Q: What does BLYP give for Sr2ZnO2Cl2 (I4/mmm)?
A: The formation energy from the elements is -2.5 eV/atom.

Task: estimate the DFT-r2SCAN result for cubic CeO2 (+0.75% uniaxial strain along [001]).
Answer: volume per atom 13 Å³ per atom
Experiment gives unstrained CeO2 (Fm-3m) a volume of 13.18 Å³/atom (298 K, diffraction).

Task: estimate the PBEsol+D3(BJ) result for SrCu (R-3m).
Answer: DOS near EF (about ±0.2 eV) 0.565 states/eV per atom and avg. Fermi velocity vF 4.581 10⁵ m/s

Q: What does DFT-HSE06 give for AuGaSe2 (P-4m2)?
A: The formation energy from the elements is -0.4 eV/atom.

Q: What does DFT-HSE06 give for Au2CuPd2Sn (R3m)?
A: The volume per atom is 17 Å³ per atom.

Q: What does optB88-vdW give for MgTe (P4_2/mnm) (at 0.5 GPa)?
A: The volume per atom is 36 Å³ per atom.
As measured, MgTe (P63mc) at ambient pressure has a volume of 33.00 Å³/atom (diffraction).

Q: What does DFT-HSE06 give for CoNiSi2 (P4mm) (remark: doubtful: it includes the strain energy of another functional's geometry)?
A: The formation energy from the elements is -0.3 eV/atom.

Q: What does BEEF-vdW give for LaNiN (P4_2/mmc)?
A: The volume per atom is 17 Å³ per atom.

Q: What does PBEsol+DMFT give for FeIr3 (P4/mmm) (+3.6% biaxial strain in the (110) plane)?
A: The largest lasting magnetic moment of any d shell in the paramagnetic regime is 1.336 μ_B, the maximum instantaneous local moment of a d shell is 2.245 μ_B and the quasiparticle mass renormalisation is 1.731.

Q: What does rigid-ion Morse (force field) give for LiNbO3-type MgSnO3?
A: The volume per atom is 11 Å³ per atom.

Q: What does DFT-PBEsol give for Nb3Au2 (I4/mmm)?
A: The formation energy from the elements is -0.2 eV/atom.

Q: What does DFT-r2SCAN give for Mo3Co3Al2 (R32)?
A: The length of lattice vector a is 6.957 Å, the c is 7.577 Å, the volumetric mass density is 8.134 g/cc, the mean NN distance is 2.428 Å, the minimum distance from Al to its nearest neighbors is 2.561 Å and the distance from Al to its farthest first-shell neighbor is 3.026 Å.

Q: What does DFT-HSE06 give for TiRu2Ge (P4/mmm)?
A: The calculated Eg is 0.0 eV.

Q: What does optPBE-vdW give for ordered Mg0.5Zn0.5Se (R3m)?
A: The min. optical phonon freq. at Γ (imag. as negative) is 52.60 cm⁻¹.

Q: What does DFT-PBEsol give for Cd2MnO3 (P6_3mc) (remark: not the ground state)?
A: The DOS near EF (about ±0.4 eV) is 0.149 states/eV per atom, the spin polarization P close to the Fermi level is 65.67 %, the polycrystalline shear modulus in the Voigt-Reuss-Hill approximation is 17.38 GPa, the Hill Young's modulus EH is 49.47 GPa, the elastic tensor component C11 is 130.0 GPa and the elastic tensor component C12 is 96.80 GPa.

Task: estimate the EAM (force field) result for WPtAg (P4/nmm) (-2.4% biaxial strain in the (001) plane).
Answer: min. optical phonon freq. at Γ (imag. as negative) 44.82 cm⁻¹